DFT results

YInTiO₅ (space group Pnma, #62) was studied in r²SCAN, where its atomic volume equals 12.8 Å³/atom.
Within HSE, Ba2CrS4 (space group Pnma) is found to have an atomic volume of 26.8 Å³/atom.
NaCu₂Se₂ (space group Amm2, #38) was studied in r2SCAN+rVV10, where its atomic volume equals 19.6 Å³/atom.
CaPt3P2F2 (space group C2/m) was studied in r²SCAN, where its atomic volume equals 16.1 Å³/atom.
Within r²SCAN, Cu₂₉MgO₂₄(AsO₄)₄ (space group P1̄, #2) is found to have an atomic volume of 10.7 Å³/atom.
Within r²SCAN, HfFe₂Pt₅ (space group P4/mmm, #123) is found to have an atomic volume of 15.0 Å³/atom.
Within r2SCAN+U, Fe2TcO5 (space group C2/c) is found to have an atomic volume of 10.7 Å³/atom.
CuNbO4 (space group P-1) was studied in r²SCAN, where its atomic volume equals 11.3 Å³/atom.
chromium(III) tantalate (space group Pmmm, #47) was studied in r²SCAN, where its atomic volume equals 10.9 Å³/atom.
Within HSE, BiPaPuO₆ (space group C2/m, #12) is found to have an atomic volume of 13.4 Å³/atom.
Within r²SCAN, Mn₂PtAl (space group P4/mmm, #123) is found to have an atomic volume of 14.4 Å³/atom.
Within r²SCAN, Co₂Ru₅ (space group Cmcm, #63) is found to have an atomic volume of 12.8 Å³/atom.
MnCr5N3 (space group Cm) (no spin) was studied in r²SCAN, where its atomic volume equals 9.4 Å³/atom.
Ta2Zn4N (space group I4122) was studied in r²SCAN, where its atomic volume equals 13.6 Å³/atom.
HgCo₄Te₄ (space group I4/mmm, #139) was studied in r2SCAN+rVV10, where its atomic volume equals 22.7 Å³/atom.
SnNb₂O₅ (space group P2/c, #13) was studied in r2SCAN+rVV10, where its atomic volume equals 13.9 Å³/atom.
MnTcF₆ (space group P2/c, #13) was studied in r²SCAN, where its atomic volume equals 13.6 Å³/atom.
2H-TaSe2 (space group P63/mmc) (no spin) was studied in r2SCAN+rVV10, where its atomic volume equals 22.4 Å³/atom. In the lab, TaSe2 (P63/mmc) shows a volume of 21.58 Å³/atom (diffraction).
FeAlSb (space group F4̄3m, #216) was studied in r2SCAN+rVV10, where its atomic volume equals 18.1 Å³/atom.
Within r²SCAN, Mg₃Ga₂O₄ (space group Pm, #6) is found to have an atomic volume of 11.1 Å³/atom.
Within r2SCAN+rVV10, NbBi₂Sb (space group P4/nmm, #129) is found to have an atomic volume of 27.5 Å³/atom.
Ti9N (space group R-3m) was studied in r²SCAN, where its atomic volume equals 15.9 Å³/atom.
SnVO3F (space group Pnma) was studied in r2SCAN+rVV10, where its atomic volume equals 14.7 Å³/atom.
ScSi₃N₅ (space group P2₁/m, #11) was studied in r²SCAN, where its atomic volume equals 10.8 Å³/atom.